Q: What does MACE-MPA-0 (machine-learned potential) give for ZnO (R3m)?
A: The atomic volume is 12 Å^3/atom.
When ZnO (P63mc) is measured, the volume is 11.80 Å³/atom (diffraction).

Q: What does DFT-PBEsol give for Cu2TlAlSeS3 (P1)?
A: The atomic volume is 21 Å^3/atom.